At the DFT (PBE) level, ordered Ge0.875Si0.125 (space group P3m1) shows an atomic volume of 23 A^3/atom.
At the WC level, MgHgTe2 (space group P3m1) (remark: without LO-TO splitting) shows a top zone-centre optical mode of 252 cm⁻¹.
At the DFT (r2SCAN) level, CsSnBr3 (space group Pm-3m) (on the lattice of CsSnI3) shows a K0 of 7 GPa.
At the DFT (PBE) level, InNbS4 (space group Cmmm) (at 4 GPa) shows an atomic volume of 22 A^3/atom.
According to DFT (PBEsol), delafossite CuTaN2 (space group R-3m) has a theoretical energy gap of 0.4 eV. Experimentally, it has a band gap of 1.5 eV (delafossite, powder, diffuse reflectance).
At the PBE+U level, ordered Ba0.8Sr0.2MnO3 (space group P4/mmm) shows a lattice parameter a of 3.932 Å and a unit cell dimension c of 20.44 Å.
At the PBE+rVV10L level, rocksalt HfN (+2.25% biaxial strain in the (001) plane) shows an atomic volume of 12 A^3/atom. When unstrained HfN (Fm-3m) is measured, the volume is 11.53 Å³/atom (diffraction).
At the DFT (PBEsol) level, EuSrTi2O6 (space group I-42m) (+2% biaxial strain in the (100) plane, other dimensions held) shows a mean nearest-neighbour distance of 2.099 Å, a minimum first-shell distance around Eu of 2.549 Å and a longest Eu–neighbour distance in the first coordination sphere of 3.049 Å.